First-principles data

DFT (r2SCAN) gives MgCoAl4O8 (F-43m) a volume of 9.5 Å³ per atom.

DFT (r2SCAN) gives Bi4Ca2HgMg (No. 119) a volume of 29.5 Å³ per atom.

DFT (r2SCAN) predicts that antifluorite GeMg2 (+2% biaxial strain parallel to (111)) has a volume of 22.1 Å³ per atom.

DFT-PBEsol gives post-aragonite CCaO3 (No. 59) (under 8 GPa) a volume of 9.5 Å³ per atom. In experiments on CCaO3 (R-3c) at ambient pressure, the volume is 12.24 Å³/atom (diffraction).

DFT (r2SCAN) gives CaF6In (No. 225) (-3% biaxial strain parallel to (001)) a volume of 19.1 Å³ per atom.

DFT-PBEsol predicts that 6H-BaRuO3 (P63/mmc) has a volume of 12.9 Å³ per atom. Measurements on BaRuO3 (R-3m) find a volume of 13.78 Å³/atom (diffraction).

PET-OMat-S (machine-learned potential) predicts that Cd2Zr (No. 141) has a volume of 21.8 Å³ per atom.

DFT-PBEsol gives MgCu4Sn (F-43m) (-2.25% uniaxial strain along [001]) a volume of 14.0 Å³ per atom.

r2SCAN+SOC predicts that Pd5Re (No. 65) (+1.2% biaxial strain parallel to (001)) has a volume of 14.9 Å³ per atom.

GAM predicts that InMg5Ni (No. 123) has a volume of 20.9 Å³ per atom.

DFT-PBEsol predicts that Mg3Mn3Se2Te4 (No. 156) has a volume of 29.6 Å³ per atom.

MACE-MPA-0 (machine-learned potential) predicts that Al4Se5Te (No. 5) has a volume of 21.9 Å³ per atom.

PET-OMat-S (machine-learned potential) predicts that Mn5Ta4V (No. 123) (+1% biaxial strain parallel to (001)) has a volume of 14.1 Å³ per atom.

PET-OMAD-S (machine-learned potential) predicts that Nb2GaC MAX phase (P63/mmc) (-1% uniaxial strain along [0001]) has a volume of 14.1 Å³ per atom.

PET-OMat-S (machine-learned potential) predicts that Te4V5 (No. 87) has a volume of 20.8 Å³ per atom.

MACE-MPA-0 (machine-learned potential) gives Au5Ga3 (No. 123) a volume of 18.0 Å³ per atom.